Calculated properties

Task: estimate the GGA-PBE result for Na₄PNF₂ [P3m1, no. 156] (P = 3 GPa).
Answer: unit-cell parameter a 3.710 Å, unit cell dimension c 10.32 Å, calculated density 2.361 g cm⁻³, avg. NN distance rNN 2.194 Å, minimum first-shell coordination distance d_min of Na 2.142 Å and longest Na bond length in the first coordination shell 2.501 Å

Q: What does r²SCAN+rVV10 give for β-indium monoselenide?
A: The computed Eg is 0.8 eV.
In the lab, it shows a band gap of 1.27 eV (300 K, optical absorption).

Q: What does MACE-MPA-0 (machine-learned potential) give for Sn₂C [I4₁/amd, no. 141]?
A: The formation energy is 0.9 eV/atom.

Task: estimate the GGA-PBE result for L12 trinickel silicide (in the unit cell of Ni₃Ge).
Answer: mean Fermi speed 1.552 10⁵ m/s, Hill shear modulus 84.32 GPa, E_VRH 214.3 GPa, C11 241.7 GPa, C12 113.1 GPa and C44 101.1 GPa
When unstrained Ni3Si (Pm-3m) is measured, the Young's modulus is 139.3 GPa.

Task: estimate the LDA result for GaBN₂ [P6̄m2, no. 187].
Answer: average volume per atom 11 Å³ per atom

Q: What does PBE+D3(BJ) give for wurtzite cuprous chloride [P6₃mc, no. 186]?
A: The bulk modulus B is 57 GPa.
Experiment gives CuCl (sphalerite, F-43m) a bulk modulus of 39.3 GPa.

Task: estimate the HSE result for CrNbO4 [Cmmm] (spins alternating (001) planes).
Answer: net magnetization 0.0 Bohr magnetons per atom

Q: What does PET-OMAD-S (machine-learned potential) give for face-centered cubic molybdenum?
A: The structural energy difference ΔE relative to the bcc phase is 438.9 meV/atom.

Task: estimate the GGA-PBE result for PbCaF₄ [P4/mmm, no. 123] (remark: doubtful).
Answer: total (electronic + ionic) dielectric constant 16

Q: What does GGA-PBE give for La2Ni7 [R-3m] (-1% biaxial strain in the (0001) plane)?
A: The mean density of states in a window of roughly ±0.4 eV centred on EF is 0.927 states/eV per atom.

Task: estimate the r²SCAN result for MnKCsF₆ [F4̄3m, no. 216] (in the unit cell of CsRbMnF₆).
Answer: net magnetization 0.3 Bohr magnetons per atom

Task: estimate the r²SCAN result for Ruddlesden-Popper Sr2ZrO4 [I4/mmm].
Answer: calculated density 5.051 g cm⁻³, avg. NN distance rNN 2.172 Å, unit-cell parameter a 4.123 Å, unit cell dimension c 12.78 Å and average Zr-site bond length (6 nearest neighbors) 2.078 Å

Q: What does GGA-PBEsol give for nickel(II) oxide [R3̄m, no. 166]?
A: The average volume per atom is 9 Å³ per atom.
In the lab, NiO (Fm-3m) shows a volume of 9.12 Å³/atom (diffraction).

Task: estimate the MACE-MPA-0 (machine-learned potential) result for monoclinic silver antimony sulfide [C2/c, no. 15].
Answer: average volume per atom 25 Å³ per atom
Experimentally, it has a volume of 23.17 Å³/atom (diffraction).

Q: What does HSE give for a nanosheet of VBiBr₆ (uniaxial ε = +2% along the shortest lattice translation)?
A: The computed Eg is 2.3 eV.

Task: estimate the GGA-PBEsol result for Pt₄GeSi₃ [Pm, no. 6] (biaxially strained by -0.5% in the (010) plane).
Answer: mean density of states in a window of roughly ±0.2 eV centred on EF 0.229 states/eV per atom, E_strained − E_unstrained 0.533 meV/atom and average in-plane normal stress (+ tensile, − compressive) -1.038 GPa

Task: estimate the GGA-PBEsol result for aluminum oxide [R3̄, no. 148] (under uniaxial strain of -1% in the [0001] direction).
Answer: unit-cell parameter a 4.823 Å, unit cell dimension c 13.31 Å, calculated density 3.790 g cm⁻³, avg. NN distance rNN 1.851 Å, minimum first-shell coordination distance d_min of O 1.835 Å and longest O bond length in the first coordination shell 2.014 Å
As measured, unstrained Al2O3 (R-3c) has a density of 3.98 g/cm³ (ceramic, sintered).

Task: estimate the GGA-PBEsol result for AlGaIn₂P₄ [Cm, no. 8] (biaxially strained by -1% in the (001) plane).
Answer: average volume per atom 22 Å³ per atom

Task: estimate the MACE-MPA-0 (machine-learned potential) result for FeCoO2 [P3m1] (+0.75% uniaxial strain along [0001]).
Answer: average volume per atom 11 Å³ per atom

Task: estimate the SevenNet-l3i5 (machine-learned potential) result for CuAuCl₂ [P4/mmm, no. 123] (remark: doubtful: it relaxed to a cell whose proportions differ from the given one's by over 8%; without LO-TO splitting).
Answer: highest phonon wavenumber at q = 0 (without LO–TO splitting) 366 1/cm

Task: estimate the PBE+D3 result for K₃TeF [Pm3̄m, no. 221] (biaxially strained by -2.4% in the (001) plane) (remark: doubtful).
Answer: E_strained − E_unstrained 5.662 meV/atom and average in-plane normal stress (+ tensile, − compressive) -1.391 GPa

Q: What does GGA-PBE give for α-quartz silicon dioxide (under uniaxial strain of -1% in the [112̄0] direction) (remark: doubtful)?
A: The reciprocal of the direction-averaged inverse hole effective mass is 3.422 m_0.

Q: What does PBE+U give for GdAuAgIn4 [Pnma]?
A: The highest spin magnetic moment among all atomic sites is 6.960 Bohr magnetons.

Q: What does GGA-PBEsol give for NiCo₃GeSi₃ [Pm, no. 6]?
A: The mean density of states in a window of roughly ±0.2 eV centred on EF is 0.445 states/eV per atom.

Q: What does GGA-PBEsol give for Ag₄NaAs₂ [R3̄m, no. 166]?
A: The mean density of states in a window of roughly ±0.2 eV centred on EF is 0.304 states/eV per atom.

Task: estimate the PET-OMat-S (machine-learned potential) result for a sheet of HgGeI4.
Answer: formation energy -0.4 eV/atom

Q: What does r²SCAN+D3(BJ) give for AlBN₂ [P6̄m2, no. 187]?
A: The computed Eg is 3.6 eV.

Q: What does PBE+D3(BJ) give for distorted 1T-niobium ditelluride?
A: The average volume per atom is 25 Å³ per atom.
In the lab, it shows a volume of 26.20 Å³/atom (diffraction).

Q: What does GGA-PBE give for NiHo₃Ge₂ [Pnma, no. 62] (remark: 4f levels left out)?
A: The computed band gap on the k-point mesh, which may exceed the true gap (0 if below 0.1 eV) is 0.00 eV.

Q: What does GGA-PBEsol give for SnSiO₄ [P2, no. 3] (biaxially strained by +0.8% in the (100) plane)?
A: The unit-cell parameter a is 5.706 Å, the b-axis length is 5.319 Å, the unit cell dimension c is 8.463 Å, the calculated density is 4.133 g cm⁻³, the avg. NN distance rNN is 1.726 Å and the minimum first-shell coordination distance d_min of Si is 1.636 Å.

Task: estimate the r²SCAN result for nickel [Fd3̄m, no. 227] (remark: doubtful).
Answer: Hill shear modulus 89.69 GPa, E_VRH 232.2 GPa, C11 287.4 GPa, C12 139.0 GPa, C44 101.8 GPa and VRH Poisson's ratio 0.295
Experimentally, Ni (A1 (fcc), Fm-3m) has a Poisson's ratio of 0.304. Experimentally, Ni (Fm-3m) has a shear modulus of 75.8 GPa (293 K) and a Young's modulus of 200 GPa (annealed).

Task: estimate the r²SCAN result for NiAs-type PbPt.
Answer: average volume per atom 22 Å³ per atom
Experiment gives it a volume of 21.49 Å³/atom (diffraction).